{"compound": "lithium scandium niobium oxide (LiSc2NbO6)", "space_group": "R3, rhombohedral", "method": "hybrid DFT (HSE06)", "unit cell dimension a [Å]": 5.278, "c-axis lattice parameter [Å]": 14.43, "density [g cm⁻³]": 4.090, "average nearest-neighbor distance [Å]": 1.978}
{"compound": "intermetallic Co4Pt5In", "space_group": "P4/mmm, tetragonal", "method": "DFT-PBEsol", "unit cell dimension a [Å]": 2.733, "c-axis lattice parameter [Å]": 18.46, "density [g cm⁻³]": 15.97, "average nearest-neighbor distance [Å]": 2.634}
{"compound": "lanthanum cobalt aluminum oxide (La2CoAlO6)", "space_group": "R-3, rhombohedral", "method": "DFT (r2SCAN)", "unit cell dimension a [Å]": 5.377, "c-axis lattice parameter [Å]": 13.07, "density [g cm⁻³]": 6.997, "average nearest-neighbor distance [Å]": 2.017}
{"compound": "potassium trifluorocobaltate(II)", "space_group": "P4/mmm, tetragonal", "system": "-0.75% uniaxial strain parallel to [001]", "method": "DFT (r2SCAN)", "unit cell dimension a [Å]": 4.025, "c-axis lattice parameter [Å]": 4.031, "density [g cm⁻³]": 3.941, "average nearest-neighbor distance [Å]": 2.180, "d_min(K–first shell) [Å]": 2.846, "maximum first-shell bond length around potassium [Å]": 2.848, "measured": "unstrained KCoF3 (cubic perovskite, Pm-3m): density 3.821 g/cm³ (298 K, X-ray density)"}
{"compound": "intermetallic LaAgIn5", "space_group": "P4/mmm, tetragonal", "method": "DFT (r2SCAN)", "unit cell dimension a [Å]": 4.874, "c-axis lattice parameter [Å]": 7.615, "density [g cm⁻³]": 7.534, "average nearest-neighbor distance [Å]": 3.011, "d_min(Ag–first shell) [Å]": 2.885, "maximum first-shell bond length around silver [Å]": 2.885}
{"compound": "copper cobalt chromium oxide (CuCo2CrO4)", "space_group": "C2/m, monoclinic", "system": "(001) plane strained biaxially by +0.8%", "method": "DFT-PBEsol", "unit cell dimension a [Å]": 11.57, "unit-cell parameter b [Å]": 2.870, "c-axis lattice parameter [Å]": 4.890, "density [g cm⁻³]": 6.160, "average nearest-neighbor distance [Å]": 1.890, "d_min(Cu–first shell) [Å]": 1.883}
{"compound": "intermetallic FeCo3Ni3", "space_group": "P6_3/m, hexagonal", "system": "(0001) plane strained biaxially by -1.2%", "method": "DFT-PBEsol", "unit cell dimension a [Å]": 6.435, "c-axis lattice parameter [Å]": 4.013, "density [g cm⁻³]": 9.434, "average nearest-neighbor distance [Å]": 2.412, "d_min(Co–first shell) [Å]": 2.396, "maximum first-shell bond length around cobalt [Å]": 2.456}
{"compound": "barium molybdenum sulfide (BaMoS4)", "space_group": "I4_1/a, tetragonal", "system": "(001) plane strained biaxially by +1.6%", "method": "hybrid DFT (HSE06)", "unit cell dimension a [Å]": 6.560, "c-axis lattice parameter [Å]": 16.20, "density [g cm⁻³]": 3.445, "average nearest-neighbor distance [Å]": 2.361, "d_min(S–first shell) [Å]": 2.176, "maximum first-shell bond length around sulfur [Å]": 2.176}
{"compound": "uranium bismuth nitride (U2BiN2)", "space_group": "I4/mmm, tetragonal", "system": "(001) plane strained biaxially by +0.8%", "method": "DFT-PBEsol", "unit cell dimension a [Å]": 3.884, "c-axis lattice parameter [Å]": 12.22, "density [g cm⁻³]": 12.85, "average nearest-neighbor distance [Å]": 2.463, "d_min(N–first shell) [Å]": 2.237, "maximum first-shell bond length around nitrogen [Å]": 2.237, "measured": "unstrained U2BiN2 (I4/mmm): a = 3.929 Å"}
{"compound": "Al5P2AsSb2", "space_group": "Imm2", "method": "hybrid DFT (HSE06)", "unit cell dimension a [Å]": 7.078, "unit-cell parameter b [Å]": 20.47, "c-axis lattice parameter [Å]": 4.086, "density [g cm⁻³]": 3.541, "average nearest-neighbor distance [Å]": 2.448}
{"compound": "Mg2Co2Ga3", "space_group": "C2/m", "system": "-2% biaxial strain in the (001) plane", "method": "DFT (r2SCAN)", "unit cell dimension a [Å]": 9.172, "unit-cell parameter b [Å]": 3.652, "c-axis lattice parameter [Å]": 6.734, "density [g cm⁻³]": 6.017, "average nearest-neighbor distance [Å]": 2.433, "d_min(Ga–first shell) [Å]": 2.313}
{"compound": "indium monobismuthide", "space_group": "P4/nmm, tetragonal", "system": "(110) plane strained biaxially by +2.4%", "method": "DFT (r2SCAN)", "unit cell dimension a [Å]": 4.884, "c-axis lattice parameter [Å]": 5.437, "density [g cm⁻³]": 8.298, "average nearest-neighbor distance [Å]": 3.093, "d_min(Bi–first shell) [Å]": 3.093, "maximum first-shell bond length around bismuth [Å]": 3.093, "measured": "unstrained InBi (tetragonal PbO (B10) type, P4/nmm): a = 5 Å (X-ray diffraction)"}
{"compound": "intermetallic Hf5Pd3", "space_group": "P4/mmm, tetragonal", "method": "DFT (r2SCAN)", "unit cell dimension a [Å]": 3.261, "c-axis lattice parameter [Å]": 14.28, "density [g cm⁻³]": 13.25, "average nearest-neighbor distance [Å]": 2.865}
{"compound": "BIT", "space_group": "I4/mmm, tetragonal", "method": "DFT (r2SCAN)", "unit cell dimension a [Å]": 3.817, "c-axis lattice parameter [Å]": 32.78, "density [g cm⁻³]": 8.147, "average nearest-neighbor distance [Å]": 2.038, "d_min(Bi–first shell) [Å]": 2.292, "maximum first-shell bond length around bismuth [Å]": 2.902, "measured": "a = 3.866 Å (Aurivillius, I4/mmm), density 7.96 g/cm³ (tetragonal)"}
{"compound": "Ag2CuS2", "space_group": "P21/c", "method": "DFT-PBEsol", "unit cell dimension a [Å]": 3.436, "unit-cell parameter b [Å]": 8.227, "c-axis lattice parameter [Å]": 6.405, "density [g cm⁻³]": 6.589, "average nearest-neighbor distance [Å]": 2.363, "∠(a, c) of the conventional cell [deg]": 107.1}
{"compound": "potassium lithium zinc oxide (KLiZn3O4)", "space_group": "Cm, monoclinic", "system": "(001) plane strained biaxially by +1%", "method": "DFT (r2SCAN)", "unit cell dimension a [Å]": 11.64, "unit-cell parameter b [Å]": 3.355, "c-axis lattice parameter [Å]": 8.090, "density [g cm⁻³]": 4.553, "average nearest-neighbor distance [Å]": 2.032, "d_min(K–first shell) [Å]": 2.821}